Computed values

- beta-PtO2: r²SCAN a-axis length 4.511 Å, b-axis length 4.530 Å, lattice constant c 3.147 Å; vs measured: a = 4.484, b = 4.539, c = 3.136 Å (experimental value quoted from Range et al. 1987, on the paper's own axes)
- ScNi3Ga2 (space group P6_3/mmc): r²SCAN a-axis length 4.048 Å, lattice constant c 11.33 Å, density 7.447 g cm⁻³, ⟨dNN⟩ 2.465 Å, separation of the closest pair of atoms 2.388 Å
- ScZrRuCo (space group F-43m), Pd_Co center, 1 of 8 replaced: r²SCAN a-axis length 6.425 Å, mean dopant-site bond length (CN = 8) 2.826 Å, change in average atomic volume 2.532 %
- fluorite-type PtSn2 (space group Fm-3m), Cu substituting for Pt, 1 in 8: r²SCAN a-axis length 6.476 Å, mean dopant-site bond length (CN = 8) 2.778 Å, change in average atomic volume -0.211 %
- SrRu2O6 (space group P-31m): r²SCAN a-axis length 5.266 Å, lattice constant c 5.117 Å; vs measured: a = 5.206, c = 5.235 Å (295 K, powder diffraction)
- HgCr2Se4 (space group I41/amd), Ag substituting for Hg, 1 in 4: r²SCAN a-axis length 7.630 Å, lattice constant c 10.79 Å, mean dopant-site bond length (CN = 4) 2.587 Å, change in average atomic volume -0.994 %
- Ga5Al3Sb8 (space group Cm), Si substituting for Al (site 2 of 3), 1 in 6: r²SCAN a-axis length 15.12 Å, b-axis length 8.726 Å, lattice constant c 7.523 Å, mean dopant-site bond length (CN = 4) 2.650 Å, change in average atomic volume 0.434 %
- Pd3AuSn6 (space group R-3m): r²SCAN a-axis length 4.416 Å, lattice constant c 39.43 Å, density 9.191 g cm⁻³, ⟨dNN⟩ 2.764 Å, separation of the closest pair of atoms 2.715 Å
- orthorhombic VIr: r²SCAN a-axis length 5.740 Å, b-axis length 6.728 Å, lattice constant c 2.812 Å, density 14.87 g cm⁻³, ⟨dNN⟩ 2.484 Å, separation of the closest pair of atoms 2.329 Å; vs measured: a = 5.791, b = 6.756, c = 2.796 Å (diffraction, on the paper's own axes)
- Sm2Fe2O3Se2 (space group I4/mmm): GGA-PBEsol a-axis length 3.906 Å, lattice constant c 18.10 Å, density 7.437 g cm⁻³, ⟨dNN⟩ 2.233 Å, separation of the closest pair of atoms 1.953 Å; vs measured: a = 3.998 Å
- Ba2V2O7 (space group C2/m): r²SCAN a-axis length 8.006 Å, b-axis length 10.13 Å, lattice constant c 5.051 Å
- LiNbO3-type LiReO3: r²SCAN a-axis length 5.059 Å, lattice constant c 13.49 Å, density 8.036 g cm⁻³, ⟨dNN⟩ 1.940 Å, separation of the closest pair of atoms 1.921 Å; vs measured: a = 5.092, c = 13.403 Å (LiNbO3 type, neutron powder diffraction)